Crystal & Space group & System & Method & Remark & Result \\
\hline
Ta$_{2}$TiO$_{7}$ & P-1, no. 2 & elements: metals & DFT-HSE06 & - & minimum anti-site pair energy -0.19 eV \\
ZrSc$_{4}$N$_{5}$ & I4/mmm, no. 139 & - & DFT-r2SCAN & - & ΔE$_{f}$ -2.2 eV atom⁻¹ \\
Mo$_{3}$N$_{3}$H & P-3m1, no. 164 & (0001) facet & DFT-r2SCAN & - & surface energy 0.2 J/m2 \\
barium hexathiohypodiphosphate & P2$_{1}$/c, no. 14 & - & r2SCAN+U ΔSCF, scaled to measurement & - & estimated position of the lowest-energy 4f–5d absorption of trivalent cerium 3.43 eV \\
Al$_{2}$YLaO$_{6}$ & Pmn2$_{1}$, no. 31 & - & DFT-r2SCAN & - & theoretical density 5.93 g cm⁻³; decomposition energy (negative if stable) 25 meV per atom; energy of cohesion 6.83 eV atom⁻¹ \\
CsKBaO2 & P212121 & - & HSE06+D3 & - & computed smallest direct band-gap energy E$_{g}$,dir 2.89 eV; computed band gap including spin-orbit coupling 2.88 eV; theoretical density 4.64 g cm⁻³; decomposition energy (negative if stable) 43 meV per atom \\
AlGaO$_{2}$ & R-3m, no. 166 & - & DFT-r2SCAN & - & theoretical density 5.19 g cm⁻³; decomposition energy (negative if stable) 97 meV per atom; energy of cohesion 5.44 eV atom⁻¹; Fermi-level density of states 0.01 per eV per atom \\
Hg11Cd15Te20Se6 & R3m & interstitial Ag & r2SCAN+rVV10 & may include the filling of a band & single-atom silver binding energy in the host -1.04 eV \\
DyRbO$_{2}$ & P6$_{3}$/mmc, no. 194 & (0001) facet & HSE06, as a correction to r2SCAN & 4f levels left out & HSE06 ionization potential of the most stable surface 2.17 eV; HSE06 electron affinity -3.11 eV \\
SnPdTh & Pnma, no. 62 & - & DFT (LDA) & - & G-modulus 46 GPa; Young's modulus 122 GPa \\
V$_{6}$CrMg$_{2}$O$_{12}$ & Cc, no. 9 & - & DFT-HSE06 & - & mean atomic volume 11 Å^3/atom \\
Ag$_{2}$Th$_{5}$Sb & I4/mcm, no. 140 & - & r2SCAN+rVV10 & - & G-modulus 14 GPa; Young's modulus 39 GPa \\
KNbO2 & R3m & - & DFT-r2SCAN & - & computed E$_{g}$ 1.6 eV \\
PuTl$_{2}$O$_{4}$ & Pbam, no. 55 & - & DFT-r2SCAN & the magnetic order is undecided & total magnetic moment per atom 0.3 Bohr magnetons per atom \\
Ge$_{31}$MoTe$_{8}$Se$_{24}$ & Cm, no. 8 & - & r2SCAN+rVV10 & - & G-modulus 23 GPa; Young's modulus 57 GPa \\
La8Ti7IrNb8O47F & P1 & - & r2SCANh & - & mean atomic volume 13 Å^3/atom \\
Ba$_{2}$ThTa$_{2}$N$_{6}$(001) slab & I4/mmm & - & DFT-r2SCAN & - & surface energy 0.4 J/m2 \\
Mn$_{3}$ZnLi$_{2}$O$_{8}$ & P2$_{1}$3, no. 198 & (1 0 0) facet, same orientation, cut at a different position & DFT-r2SCAN & may be polar & surface energy 1.2 J/m2 \\
Ta2VAu2C2 & R-3m & (0001) surface & DFT-r2SCAN & - & adsorption energy of intact H$_{2}$O (r²SCAN) -0.29 eV \\
SrAl4O7 & P63/m & - & HSE06 with spin-orbit coupling where it matters, at 300 K & - & n-type DOS effective mass m$_{d}$* at the HSE06 level 0.46 m_0 \\
Ca$_{2}$SeS & P6$_{3}$/mmc, no. 194 & - & r2SCAN+rVV10 & - & K$_{0}$ 58 GPa \\
Be$_{2}$MgF$_{6}$ & I4/mmm, no. 139 & pH: 7 & a Pourbaix diagram (r2SCAN, with tabulated energies of ions and oxides) & - & Pourbaix decomposition energy at pH 7 and 1.23 V 0.31 eV atom⁻¹; fraction of non-O, non-H atoms dissolved or released as gas at pH 7 and 1.23 V 78 %; volume ratio of oxygen-containing solid products to the parent phase at pH 7 and 1.23 V 0.1 \\
TiMn2Co4Sb3 & I-4m2 & - & DFT-r2SCAN & the magnetic order is undecided & maximum local magnetic moment 3.60 μ_B; volume magnetization μ$_{0M}$ 0.69 T; absolute value of the spin polarization at E$_{F}$ 63 %; energy advantage of parallel spin alignment over the best alternative arrangement 0.0 meV per magnetic atom \\
Sn$_{2}$Zr & Fddd, no. 70 & (0 0 1) facet & DFT-r2SCAN & - & WF 4.0 eV \\